## AlBaGe [#187], ε$_{biax}$ = +1.5% in the (0001) plane
PBE results
unit-cell parameter a: 4.449 angstrom
c-axis lattice parameter: 5.125 angstrom
ρ: 4.478 g/cc
avg. NN distance r$_{NN}$: 2.922 angstrom
minimum first-shell distance around Al: 2.569 angstrom
longest Al–neighbour distance in the first coordination sphere: 2.569 angstrom
expt.: unstrained AlBaGe (P-6m2): a = 4.351, c = 5.14 Å (experimental lattice constant quoted from Evans et al.)

## berlinite aluminum phosphate, ε$_{biax}$ = +1% in the (0001) plane
PBE results
unit-cell parameter a: 5.107 angstrom
c-axis lattice parameter: 11.15 angstrom
ρ: 2.413 g/cc
avg. NN distance r$_{NN}$: 1.585 angstrom
minimum first-shell distance around P: 1.549 angstrom
longest P–neighbour distance in the first coordination sphere: 1.551 angstrom
expt.: unstrained AlPO4 (berlinite, P3121): a = 4.943, c = 10.948 Å (293 K), density = 2.56 g/cm³

## Ga4N2PAs [P3m1]
PBE results
unit-cell parameter a: 3.597 angstrom
c-axis lattice parameter: 11.92 angstrom
ρ: 5.133 g/cc
avg. NN distance r$_{NN}$: 2.129 angstrom
minimum first-shell distance around N: 1.971 angstrom
longest N–neighbour distance in the first coordination sphere: 2.144 angstrom

## WTiO$_{5}$ [#6], -2.4% axial strain in the [001] direction
PBEsol results
unit-cell parameter a: 6.167 angstrom
b-axis lattice constant: 3.709 angstrom
c-axis lattice parameter: 7.159 angstrom
ρ: 6.328 g/cc
avg. NN distance r$_{NN}$: 1.862 angstrom
minimum first-shell distance around W: 1.777 angstrom